Calculated properties

According to DFT-r2SCAN, ErFeC (space group P42/mmc) (remark: 4f moments left out) has a magnetization M of 0.00 μ_B/atom.
According to DFT-r2SCAN, a (001) slab of MgAu (space group I41/amd) has a surface energy per unit area of 0.89 J/m2.
According to DFT-r2SCAN, alumotantite (aluminum orthotantalate) has a B0 of 262 GPa.
At the DFT-r2SCAN level, Ti3CrSn8 (space group C2) shows a volume per atom of 22.0 Å3/atom.
According to DFT-r2SCAN, bismuth sesquioxide (Bi2O3) (space group P31) has a magnetization M of 0.00 μ_B/atom.
According to DFT-r2SCAN, ZrFeAl4 (space group Cmcm) has a mass density of 4.36 g/cc, a formation energy ΔEcp relative to the most competing phases of 166 meV/atom, a cohesive energy Ec of 4.41 eV per atom and a total DOS at the Fermi energy of 0.39 per eV per atom.
According to DFT-r2SCAN, NiSbP (space group Cc) has a mass density of 6.19 g/cc, a formation energy ΔEcp relative to the most competing phases of 169 meV/atom and a cohesive energy Ec of 3.68 eV per atom.
According to r2SCAN+U, RuSiO5 (space group C2/m) has a volume per atom of 14.4 Å3/atom.
According to r2SCAN+DMFT at 600 K with a fixed double counting, paramagnetic, CrAl4C4 (space group P21/m) (double counting: fixed, bands: r2scan, kelvin: 600) has a gap in the paramagnetic DMFT spectral function of 0.0 eV, a largest dynamically screened local magnetic moment along a single axis in the paramagnetic phase (DMFT) of 1.42 μB and a largest single-axis instantaneous local moment from dynamical mean-field theory of 2.31 μB.
At the DFT-r2SCAN level, SrPtSe2 (space group Cmcm) shows a volume per atom of 26.4 Å3/atom.
According to r2SCAN+rVV10, α-zirconium diantimonide has a volume per atom of 24.5 Å3/atom. Experimentally, ZrSb2 (Pnnm) has a volume of 24.13 Å³/atom (diffraction).
At the r2SCAN, of the electrons alone, at long wavelengths level, Ag2HgZnCl4 (space group I-42m) shows a refraction index of 1.912 and an optical anisotropy Δn of 0.109.
At the DFT-r2SCAN level, a (11-20) slab of CaBe5P4 (space group R3m) shows a valence band maximum below the vacuum level of 4.45 eV.
According to r2SCAN+D4, tellurium (Te) (space group Pm-3m) has an elastic shear modulus of 9 GPa and a tensile modulus of 25 GPa. Experimentally, Te (P3121) has a Young's modulus of 39.23 GPa (298 K). Experimentally, Te (trigonal, P3121) has a shear modulus of 16 GPa.
At the r2SCAN+rVV10 level, SiB2CS2 (space group R3m) shows a magnetization M of 0.00 μ_B/atom.
According to r2SCAN+U, Ni3VO5 (space group P-1) has a maximum on-site magnetic moment of 1.69 μB, a magnetization of 0.00 T and an E(lowest non-FM order) − E(FM) of -51 meV per magnetic atom.
At the DFT-r2SCAN level, Ba2La2NiAs4 (space group P21/m) shows a ΔHf of -1.35 eV per atom.
At the DFT-r2SCAN level, CaCuAs (space group P4/nmm) shows a ΔHf of -0.86 eV per atom.
According to r2SCAN+U, Li4MnO3 (space group P63/mmc) has a maximum on-site magnetic moment of 3.89 μB, a magnetization of 0.00 T and an E(lowest non-FM order) − E(FM) of -123 meV per magnetic atom.
At the DFT-r2SCAN level, Ta2RuAu (space group Pmma) shows a magnetization M of 0.00 μ_B/atom.
According to DFT-r2SCAN, Ti2NbAl2 (space group C2/m) has a mass density of 4.89 g/cc, a formation energy ΔEcp relative to the most competing phases of 29 meV/atom, a cohesive energy Ec of 4.97 eV per atom and a total DOS at the Fermi energy of 0.47 per eV per atom.
At the DFT-r2SCAN level, SrNbVO6 (space group Pna21) shows a computed Eg (direct) of 2.76 eV.
According to DFT-r2SCAN, MnFe6Si (space group Cmmm) has an elastic shear modulus of 69 GPa and a tensile modulus of 181 GPa.
At the DFT-PBEsol level, MnGe (space group P213) shows a magnetization M of 0.93 μ_B/atom. Measurements on it find a saturation moment per atom of 0.95 μB (B20, in a saturating field, 5 K, approximate; field-induced technical saturation above about 13 T, helimagnet, magnetization curves).